Simulation summary

1. ScSbGe2Te2 [P4mm], -0.5% biaxial strain in the (001) plane: PBEsol calculated band-gap energy 0.00 eV
2. ordered InSe0.25S0.75 [Pm, No. 6]: PBEsol reciprocal of the direction-averaged inverse hole effective mass 0.302 m_e
3. Ag2PdSn intermetallic [Pm, No. 6]: LDA N(E) within ~0.2 eV of E_F 0.393 states/eV per atom
4. Zr4Cu4HgGe (zirconium copper mercury germanide) [Cmmm, No. 65]: SevenNet-0 (machine-learned potential) wavenumber of the lowest-lying optical phonon at the Brillouin zone centre (negative if imaginary) 30.86 cm⁻¹
5. SnGeSSe, nanosheet, uniaxial ε = -1% along the shortest lattice translation: GLLB-SC electron effective mass m* 0.19 m_e
6. Cd2TiSnO6 (cadmium titanium tin oxide) [R3, No. 146]: LAK electron effective mass m* 0.37 m_e
7. ordered PbS0.9Se0.1 [C2/m, No. 12], ε_[001] = +1.5%, uniaxial: r2SCAN total energy per atom referenced to zero strain 1.163 meV atom⁻¹, uniaxial normal stress (compression negative) 0.960 GPa
8. MnCoNi2 [R3m]: MEAM (force field) C11 277.8 GPa, C12 151.8 GPa, C13 92.68 GPa, C33 350.0 GPa, C44 14.59 GPa
9. Cd2Mg2Se3Te [P3m1, No. 156]: PBE E_form -0.85 eV per atom
10. VNbS4 (vanadium niobium sulfide), nanosheet: revPBE WF 5.84 eV
11. LiPdIn2 intermetallic [Fm-3m, No. 225]: WC E_form -0.47 eV per atom
12. LuRh2InBi intermetallic [I4mm, No. 107]: PET-OMat-S (machine-learned potential) E_form -0.30 eV per atom
13. Sc2AgCu intermetallic [P4mm, No. 99]: PET-MAD-S 1.6 (machine-learned potential) C44 49.57 GPa, polycrystalline Poisson's ratio ν (Hill average) 0.302, aggregate compressional wave velocity V_P 4.558 km s⁻¹, shear sound speed (polycrystalline) 2.427 km s⁻¹, elastic Debye temperature θ_D 302.8 K
14. Ti6Ni7Ga16 intermetallic [Fm-3m, No. 225], 4.5 GPa: PET-OMat-S (machine-learned potential) cell volume per atom 13.9 A^3/atom
15. SrBaHf2O6 (strontium barium hafnium oxide) [P4/mmm, No. 123], ε_biax = +1.6% in the (110) plane: CHGNet 0.3.0 (machine-learned potential) cell volume per atom 14.8 A^3/atom
16. elemental selenium [P3121, No. 152], [0001], [11-20] shear strain component = +2.4%: PBE+D3(BJ) average distance from each atom to its closest neighbor 2.443 Å, minimum distance from Se to its nearest neighbors 2.442 Å, first-shell Se bond distance (max.) 2.446 Å
17. Ga2In2SeTe3 [Pmm2, No. 25], 1.5 GPa: PBEsol first-shell Ga bond distance (max.) 2.966 Å, volume strain ε_V -2.636 %
18. V2WMoS8 (vanadium tungsten molybdenum sulfide) [P-6m2, No. 187], +1.5% (0001) biaxial strain, out-of-plane dimension fixed: LDA (remark: doubtful) total energy per atom referenced to zero strain 6.800 meV atom⁻¹, average in-plane stress (tensile positive) 4.222 GPa
19. GaAl3As3Bi [R3m, No. 160]: PBEsol incompressibility 61 GPa
20. SrCa2F6 (strontium calcium fluoride) [P-3m1, No. 164]: r2SCAN electron effective mass m* 0.55 m_e
21. Fe6ZnGe (iron zinc germanide) [P2/m, No. 10]: LDA cell volume per atom 11.4 A^3/atom
22. LaCu2 intermetallic [P6/mmm, No. 191]: PBEsol cell volume per atom 19.8 A^3/atom [experiment: volume = 20.76 Å³/atom (diffraction)]
23. Th2Zn [I4/mcm]: PET-OMat-S (machine-learned potential) cell volume per atom 27.2 A^3/atom [experiment: volume = 27.15 Å³/atom (diffraction)]
24. BiSbSeTe2 [R3m, No. 160]: PBE+D3(BJ) (remark: doubtful: the gap is so narrow that the bands may be crossed or inverted) calculated band-gap energy 0.14 eV
25. bixbyite gallium sesquioxide, 5 GPa: mBJ calculated band-gap energy 4.52 eV [experiment: Ga2O3 (C2/m) at ambient pressure: band gap = 4.8 eV (approximate)]
26. tin(II) oxide [Pmn21, No. 31], [001], [100] shear strain component = +3.6%: PBE+D3(BJ) (remark: without LO-TO splitting) ω_max(Γ) 463 cm⁻¹
27. Al4As3 (aluminum arsenide) [R-3m, No. 166]: PBEsol calculated density 4.239 g cm⁻³, average distance from each atom to its closest neighbor 2.585 Å, cell length a 3.740 Å, unit-cell edge length c 32.27 Å, avg. 1NN shell distance (Al site) 2.613 Å
28. FePt2Ni intermetallic [Pmmm, No. 47]: PBE total magnetic moment per atom 1.07 Bohr magnetons per atom
29. Si5C7 [Amm2, No. 38]: LDA (remark: doubtful: it includes the strain energy of another functional's geometry) E_form 0.87 eV per atom
30. Al5BP6 [Cm, No. 8], fixed Ga5BP6 cell: PBEsol (remark: without LO-TO splitting) ω_max(Γ) 630 cm⁻¹
31. aluminum orthotantalate [I41/a, No. 88]: HSE06@PBE calculated lowest direct bandgap 5.570 eV
32. TiPt2NiSi4 (titanium platinum nickel silicide) [Pm, No. 6], ε_[010] = +1%, uniaxial: PET-OMat-S (machine-learned potential) cell volume per atom 14.7 A^3/atom